Calculated properties

Ti4Nb4Si5Ge3 (space group Pm), uniaxial strain ε = +1.5% along [100]; PBEsol; a: 8.936 angstrom; lattice parameter b: 3.528 angstrom; c: 8.811 angstrom; density ρ: 6.215 g cm⁻³; average nearest-neighbor distance: 2.577 angstrom; shortest Ge–neighbor distance in the first coordination shell: 2.543 angstrom
PdCrO2 (space group C2/m), +1% biaxial strain in the (001) plane; PBEsol; a: 4.906 angstrom; lattice parameter b: 2.958 angstrom; c: 6.233 angstrom; density ρ: 7.221 g cm⁻³; average nearest-neighbor distance: 1.967 angstrom; shortest O–neighbor distance in the first coordination shell: 1.957 angstrom
ordered CdS0.5Se0.5 (space group P-4m2), +1.5% equibiaxial strain in (110); PBE; a: 4.279 angstrom; c: 12.30 angstrom; density ρ: 4.956 g cm⁻³; average nearest-neighbor distance: 2.624 angstrom; shortest S–neighbor distance in the first coordination shell: 2.590 angstrom; distance from S to its farthest first-shell neighbor: 2.592 angstrom
TiW2NbO8 (space group Pmmm), +3% uniaxial strain along [010]; r2SCAN; a: 2.787 angstrom; lattice parameter b: 7.062 angstrom; c: 6.934 angstrom; density ρ: 7.744 g cm⁻³; average nearest-neighbor distance: 1.998 angstrom; shortest W–neighbor distance in the first coordination shell: 1.964 angstrom
rutile SnO2; r2SCAN; a: 4.760 angstrom; c: 3.201 angstrom; density ρ: 6.902 g cm⁻³; average nearest-neighbor distance: 2.059 angstrom [expt.: a = 4.737, c = 3.186 Å (rutile, diffraction), density = 6.95 g/cm³ (298 K)]
SnMgO2 (space group P4mm), at 4 GPa; PBE+D3(BJ); a: 3.830 angstrom; c: 4.110 angstrom; density ρ: 4.819 g cm⁻³; average nearest-neighbor distance: 2.045 angstrom; shortest Sn–neighbor distance in the first coordination shell: 2.198 angstrom; distance from Sn to its farthest first-shell neighbor: 2.198 angstrom
Sr2Ni2In (space group C2/c); PBE; a: 10.14 angstrom; lattice parameter b: 6.029 angstrom; c: 8.054 angstrom; β (conventional cell): 102.7 degrees
FeIrNi2 (space group Pmm2); PBE; a: 3.624 angstrom; lattice parameter b: 3.682 angstrom; c: 7.293 angstrom; density ρ: 12.47 g cm⁻³; average nearest-neighbor distance: 2.534 angstrom; shortest Ir–neighbor distance in the first coordination shell: 2.565 angstrom
Sr2MgReO6 (space group Fm-3m); PBE; a: 7.973 angstrom; density ρ: 6.314 g cm⁻³; average nearest-neighbor distance: 2.123 angstrom; shortest Re–neighbor distance in the first coordination shell: 1.935 angstrom; distance from Re to its farthest first-shell neighbor: 1.935 angstrom
L12 Fe3Pt; PBEsol; a: 3.667 angstrom; density ρ: 12.21 g cm⁻³; average nearest-neighbor distance: 2.593 angstrom [expt.: a = 3.73 Å (L1_2 cubic)]
Rh2NiAgAl12 (space group I4/mmm), pressure: 8 GPa; PBEsol; a: 3.913 angstrom; c: 29.45 angstrom; density ρ: 5.127 g cm⁻³; average nearest-neighbor distance: 2.624 angstrom; shortest Ag–neighbor distance in the first coordination shell: 2.617 angstrom; distance from Ag to its farthest first-shell neighbor: 2.767 angstrom
Ni3Zn3GaSb (space group Amm2); PBEsol; a: 4.225 angstrom; lattice parameter b: 5.417 angstrom; c: 9.434 angstrom; density ρ: 8.671 g cm⁻³; average nearest-neighbor distance: 2.505 angstrom
SnMoS4 (space group Imma), pressure: 1 GPa; PBEsol; a: 6.521 angstrom; lattice parameter b: 7.437 angstrom; c: 10.50 angstrom; density ρ: 4.474 g cm⁻³; average nearest-neighbor distance: 2.424 angstrom; shortest Mo–neighbor distance in the first coordination shell: 2.374 angstrom
ordered PtGe0.25Si0.75 (space group Pm), +2.4% equibiaxial strain in (100); PBE; a: 5.583 angstrom; lattice parameter b: 3.747 angstrom; c: 6.177 angstrom; density ρ: 12.05 g cm⁻³; average nearest-neighbor distance: 2.445 angstrom; shortest Pt–neighbor distance in the first coordination shell: 2.403 angstrom
CoNi2TeO6 (space group R3); PBE; a: 5.160 angstrom; c: 13.99 angstrom; density ρ: 6.177 g cm⁻³; average nearest-neighbor distance: 2.010 angstrom
ordered W0.75Mo0.25Se2 (space group Pmm2), uniaxial strain ε = +1.5% along [010]; PBE+D3(BJ); a: 3.278 angstrom; lattice parameter b: 12.96 angstrom; c: 5.678 angstrom; density ρ: 8.803 g cm⁻³; average nearest-neighbor distance: 2.535 angstrom; shortest W–neighbor distance in the first coordination shell: 2.531 angstrom
alpha-WSi2, uniaxial strain ε = +1.2% along [110]; PBEsol; a: 3.221 angstrom; c: 7.806 angstrom; density ρ: 9.843 g cm⁻³; average nearest-neighbor distance: 2.591 angstrom; shortest Si–neighbor distance in the first coordination shell: 2.583 angstrom; distance from Si to its farthest first-shell neighbor: 2.645 angstrom [expt.: unstrained WSi2 (I4/mmm): a = 3.211 Å; unstrained WSi2 (MoSi2 type (C11b), I4/mmm): density = 9.75 g/cm³ (X-ray density)]
K2Au2I3Cl3 (space group Fmm2); PBE; a: 11.42 angstrom; lattice parameter b: 11.50 angstrom; c: 11.63 angstrom; density ρ: 4.173 g cm⁻³; average nearest-neighbor distance: 2.673 angstrom
SbSBr (space group Pnma), +2% equibiaxial strain in (010); PBE+D3(BJ); a: 8.344 angstrom; lattice parameter b: 3.901 angstrom; c: 9.919 angstrom; density ρ: 4.808 g cm⁻³; average nearest-neighbor distance: 2.656 angstrom; shortest Sb–neighbor distance in the first coordination shell: 2.514 angstrom [expt.: SbSBr (Pnma): a = 8.26, b = 3.97, c = 9.79 Å (diffraction, on the paper's own axes); unstrained SbSBr (Pnma): density = 4.94 g/cm³ (298 K, X-ray)]
HfZrNbN3 (space group Imm2), +0.8% equibiaxial strain in (001); PBE; a: 3.220 angstrom; lattice parameter b: 4.534 angstrom; c: 9.561 angstrom; density ρ: 9.627 g cm⁻³; average nearest-neighbor distance: 2.247 angstrom; shortest Hf–neighbor distance in the first coordination shell: 2.222 angstrom
MgGeO2 (space group Cmc21); PBE; a: 4.312 angstrom; lattice parameter b: 4.600 angstrom; c: 9.986 angstrom; density ρ: 4.323 g cm⁻³; average nearest-neighbor distance: 1.944 angstrom
Sn3GeSi2N8 (space group Pm), -2% equibiaxial strain in (001); PBE; a: 8.167 angstrom; lattice parameter b: 3.143 angstrom; c: 8.419 angstrom; density ρ: 5.184 g cm⁻³; average nearest-neighbor distance: 1.846 angstrom; shortest Si–neighbor distance in the first coordination shell: 1.736 angstrom
IrNi3Si8 (space group R-3m), +2.4% biaxial strain in the (0001) plane; PBE; a: 4.003 angstrom; c: 37.56 angstrom; density ρ: 5.669 g cm⁻³; average nearest-neighbor distance: 2.372 angstrom; shortest Ir–neighbor distance in the first coordination shell: 2.457 angstrom; distance from Ir to its farthest first-shell neighbor: 2.460 angstrom
Cs2Ni2Cl3I3 (space group Cm); PBE; a: 13.66 angstrom; lattice parameter b: 8.023 angstrom; c: 6.413 angstrom; density ρ: 4.126 g cm⁻³; average nearest-neighbor distance: 2.775 angstrom; β (conventional cell): 94.59 degrees
CaCo2Zn9 (space group P6/mmm), -2.4% equibiaxial strain in (0001); PBEsol; a: 8.134 angstrom; c: 3.040 angstrom; density ρ: 7.115 g cm⁻³; average nearest-neighbor distance: 2.486 angstrom; shortest Zn–neighbor distance in the first coordination shell: 2.348 angstrom; distance from Zn to its farthest first-shell neighbor: 3.099 angstrom
LiGdOS (space group P4/nmm); PBE; a: 3.880 angstrom; c: 8.623 angstrom; density ρ: 5.432 g cm⁻³; average nearest-neighbor distance: 2.349 angstrom; shortest S–neighbor distance in the first coordination shell: 2.429 angstrom; distance from S to its farthest first-shell neighbor: 2.429 angstrom
wolframite-type ZnWO4, -0.5% equibiaxial strain in (001); PBE; a: 4.715 angstrom; lattice parameter b: 5.790 angstrom; c: 4.998 angstrom; density ρ: 7.625 g cm⁻³; average nearest-neighbor distance: 1.892 angstrom; shortest W–neighbor distance in the first coordination shell: 1.812 angstrom [expt.: ZnWO4 (P2/c): a = 4.693, b = 5.721, c = 4.928 Å (diffraction, on the paper's own axes); unstrained ZnWO4 (P2/c): density = 7.8 g/cm³ (experimental density)]
TmFe2C2 (space group Fddd); PBE; a: 5.938 angstrom; lattice parameter b: 8.328 angstrom; c: 8.904 angstrom
Cd3S2Se (space group P3m1); PBEsol; a: 4.182 angstrom; c: 10.26 angstrom; density ρ: 5.132 g cm⁻³; average nearest-neighbor distance: 2.542 angstrom
NaCr7O12 (space group Im-3); PBE+U; a: 7.439 angstrom
GaAl2As3 (space group P3m1); PBEsol; a: 4.015 angstrom; c: 9.827 angstrom; density ρ: 4.218 g cm⁻³; average nearest-neighbor distance: 2.457 angstrom
LiCo3O6 (space group C2/m); PBEsol; a: 4.817 angstrom; lattice parameter b: 8.315 angstrom; c: 5.100 angstrom; density ρ: 4.797 g cm⁻³; average nearest-neighbor distance: 1.886 angstrom; β (conventional cell): 108.6 degrees